Calculated properties

According to PBEsol, monoclinic ZrO2 has a calculated lowest direct band-gap energy E_dir of 3.646 eV. In the lab, it shows a smallest direct gap of 5.3 eV (monoclinic, electron energy loss spectroscopy).
At the PBE level, a two-dimensional structure of BSb shows an E_vac − E_VBM of 4.43 eV.
At the PBE level, a substitutional Mg impurity at the Al site (Mg_Al) in trigonal BAlP2 [P3m1] (substitution level 1/9) shows a lattice constant a of 3.500 angstrom, a lattice parameter c of 6.086 angstrom, a mean dopant–neighbour distance over the 4 closest atoms of 2.394 angstrom and a relative change in volume per atom of -0.014 %.
At the MACE-MPA-0+D3(BJ) (machine-learned potential) level, triclinic HfZrBr6Cl2 [P1] shows a formation enthalpy of -1.80 eV/atom.
At the optB88-vdW level, the (11-20) facet of rhombohedral Ga3Al2P5 [R3m] (film thickness 7.8 Å) (remark: doubtful: it includes the strain energy of another functional's geometry) shows a surface energy σ of 1.00 J m⁻².
According to PBEsol, trigonal In3PAs2 [P3m1] has a formation enthalpy of -0.19 eV/atom.
At the PBE level, a substitutional Au impurity at the Li site (Au_Li) in tetragonal LiPt3CdZn3 [P-4m2] (substitution level 1/4) (remark: doubtful: it includes the strain energy of another functional's geometry) shows a substitution energy of 1.30 eV.
At the PW91 level, franklinite (ZnFe2O4) (remark: not the ground state; doubtful: it includes the strain energy of another functional's geometry) shows a formation enthalpy of -1.44 eV/atom. In experiments on it, the formation enthalpy is -1172 kJ/mol (298 K, Barin's thermochemical tables).
According to PET-MAD-S 1.6 (machine-learned potential), a neutral Li interstitial defect (Li_i) in orthorhombic PbGe7 [Pmm2] (32-atom host supercell, Pb-rich regime) has an energy of formation of -0.34 eV.
According to RPBE, the (100) facet of tetragonal ZrCuSiAs [P4/nmm] (film thickness 5.5 Å) (remark: doubtful: it includes the strain energy of another functional's geometry) has a surface energy σ of 1.47 J m⁻².
At the PBEsol level, the (010) facet of orthorhombic NaCd [Pmmn] (film thickness 13.1 Å) (remark: doubtful) shows a density of states within about 0.2 eV of the Fermi energy of 0.294 states/eV per atom.
At the TPSS level, the (11-20) facet of trigonal Sn2GeSeTe2 [P3m1] (film thickness 4.3 Å) shows a calculated E_gap of 1.00 eV.
According to PBEsol, the (11-20) facet of hexagonal TaNbN2 [P-6m2] (film thickness 8.9 Å) has an average nearest-neighbor distance ⟨dNN⟩ of 2.103 angstrom, a z_max − z_min of the slab's atomic positions of 7.346 angstrom and a minimum atomic pair distance r_min of 2.004 angstrom.
According to SevenNet-l3i5 (machine-learned potential), the (11-20) facet of trigonal PdNi2 [P-3m1] (film thickness 3.9 Å) has a surface energy σ of 1.96 J m⁻².
At the PBE level, the (110) facet of cubic LaH2 (film thickness 7.9 Å) shows a density of states within about 0.2 eV of the Fermi energy of 0.312 states/eV per atom.
According to MACE-MPA-0 (machine-learned potential), a neutral Ge vacancy defect (Vac_Ge) (site 4 of 7) in rhombohedral Ge7Si [R3m] (32-atom host supercell, Ge-rich regime) has an energy of formation of 1.74 eV.